Simulation summary

r²SCAN predicts that MnScSi [P-62m] has a volume of 16.5 Å³ per atom.
r2SCAN+U, at 300 K with vibrations predicts that Mn<sub>5</sub>O<sub>8</sub> [C2/m] has a volume at 300 K with vibrations by r2SCAN+U of 10.62 Å³ per atom. Experiment gives it a volume of 10.42 Å³/atom (diffraction).
HSE gives monoclinic germanium arsenide a computed band gap of 0.74 eV. When it is measured, the band gap is 0.8 eV (monoclinic layered, single crystal, 77 K, scanning tunnelling spectroscopy).
r2SCAN+rVV10 gives the (201) surface of yavapaiite-type BaZrP<sub>2</sub>O<sub>8</sub> a surface energy of 0.92 J/m².
r²SCAN predicts that half-Heusler AlLiSi has a magnetic moment of 0.00 μB per atom.
r2SCAN+rVV10 gives the (100) surface of phosphoryl dibromide fluoride [P2<sub>1</sub>/c] a surface energy of 0.08 J/m².
r²SCAN gives the (010) surface of kyanite (Al<sub>2</sub>SiO<sub>5</sub>) [P-1] a surface energy of 1.27 J/m².
r2SCAN+rVV10 predicts that silver hexafluorotantalate [R-3] has a density of 5.52 g/cm³, an energy above competing phases of 13 meV/atom and a cohesive energy of 5.06 eV/atom.
r²SCAN predicts that Al4SnO7 [Pmn21] has a bulk modulus of 53 GPa.
r²SCAN gives the (211) surface of TlLa<sub>3</sub> [Pm-3m] a work function of 2.95 eV.
PBEsol+DMFT at 600 K with a fixed double counting, paramagnetic gives cobalt dioxide [C2/m] (double counting: fixed, bands: pbesol, kelvin: 600) a paramagnet's gap by DMFT of 0.0 eV, a mass enhancement by DMFT of 1.74, an electronic heat capacity coefficient γ by DMFT, per formula unit of 18.1 mJ/(mol K²), a paramagnet's largest lasting local moment along one axis by DMFT of 0.57 μB and a largest instantaneous local moment along one axis by DMFT of 1.54 μB.
r2SCAN+rVV10 predicts that Hg2CdTe2S [Cmc21] has a magnetic moment of 0.00 μB per atom.